compound  space group  case  method  remark  result  lab value
InGaAl₅Sb₇  R3m, no. 160  -  DFT-LDA  doubtful: the gap is so narrow that the bands may be inverted  average electron effective mass 0.05 m_0  -
Ti₅Mo₄Ni  P4/mmm, no. 123  -  MACE-MPA-0 (machine-learned potential)  -  enthalpy of formation -0.13 eV/atom  -
ordered MgS₀.₁₂₅Se₀.₈₇₅  P3m1, no. 156  -  r2SCAN meta-GGA  -  average volume per atom 25.7 A^3/atom  -
Nb3Ru2Mo2  R-3m  -  vdW-DF3-opt1  -  average volume per atom 15.7 A^3/atom  -
InB₂NAs₂  P3m1, no. 156  -  OFR2  doubtful: it includes the strain energy of another functional's geometry  enthalpy of formation 0.10 eV/atom  -
Ti₃Co₂Cu  P4/mmm, no. 123  -  AM05  -  theoretical band-gap energy 0.00 eV  -
V₂Ga  Cmcm, no. 63  -  r2SCAN meta-GGA  -  ρ 6.976 g/cc; ⟨dNN⟩ 2.565 Å; lattice parameter along the a axis 4.084 Å; b-axis length 12.04 Å; lattice parameter c 3.323 Å; average of the 14 shortest interatomic distances from the Ga site 2.798 Å  -
Sr₂Pd₃AuBi₄  P-4m2, no. 115  -  r2SCAN meta-GGA  -  enthalpy of formation -0.59 eV/atom  -
Lu3C2  P-3m1  on the lattice of Sc3C2  HSEsol+SOC  -  near-Fermi-level density of states (DOS, window half-width ≈ 0.2 eV) 0.358 states/eV per atom  -
TiCo₅As  P4/mmm, no. 123  -  PET-OMat-S (machine-learned potential)  without LO-TO splitting  highest optical phonon frequency at Γ 284 cm⁻¹  -
Ca₃Nb₂O₈  R-3m, no. 166  -  MACE-MPA-0 (machine-learned potential)  -  enthalpy of formation -2.97 eV/atom  -
Ti₃Mo₃C₄  P3m1, no. 156  -  WC  -  near-Fermi-level density of states (DOS, window half-width ≈ 0.2 eV) 0.731 states/eV per atom  -
InAl₅P₂As₄  P3m1, no. 156  -  HLE17  -  average electron effective mass 0.14 m_0  -
Ti₆NbAl₅  Cmmm, no. 65  -  r2SCAN+rVV10+SOC  -  enthalpy of formation -0.37 eV/atom  -
Al₂TiO₅ (aluminium titanate)  Pnnm, no. 58  +1% (010) biaxial strain  rigid-ion Morse (force field)  -  strain energy 1.618 meV/atom; average in-plane stress (tensile positive) 2.203 GPa  -
Pb2Te3  C2/c  -  HSE06 hybrid DFT  doubtful: it includes the strain energy of another functional's geometry  enthalpy of formation -0.29 eV/atom  -
Nb₃VO₈F₄  Pmm2, no. 25  -  HSE06 hybrid DFT  -  ρ 3.812 g/cc; ⟨dNN⟩ 1.851 Å; lattice parameter along the a axis 5.637 Å; b-axis length 7.353 Å; lattice parameter c 5.608 Å; average of the 6 shortest interatomic distances from the V site 1.954 Å  -
GaAl4P2As3  I-4m2  -  DFT (PBEsol)  -  total (electronic + ionic) dielectric constant 11.7  -
Ti4RhCo3  P4/mmm  -  MACE-MPA-0 (machine-learned potential)  -  enthalpy of formation -0.48 eV/atom  -
C₁₀H₁₄O₄Pt  P-1, no. 2  at a pressure of 4 GPa  HISS  doubtful  mh* (harmonic average over directions) 1.226 m_0  -
ZnIn₄P₄O  R3m, no. 160  -  r2SCAN meta-GGA  -  enthalpy of formation -0.44 eV/atom  -
C₆H₈N₂O₄  P2₁/c, no. 14  -  HSE06+D3(BJ)  -  average volume per atom 10.2 A^3/atom  volume = 10.45 Å³/atom (180 K, diffraction)
Bi5As4Te  Immm  at 2 GPa  DFT (PBEsol)  -  near-Fermi-level density of states (DOS, window half-width ≈ 0.2 eV) 0.334 states/eV per atom  -
NaAgI6  P-1  -  r2SCAN+SOC  -  average electron effective mass 1.00 m_0  -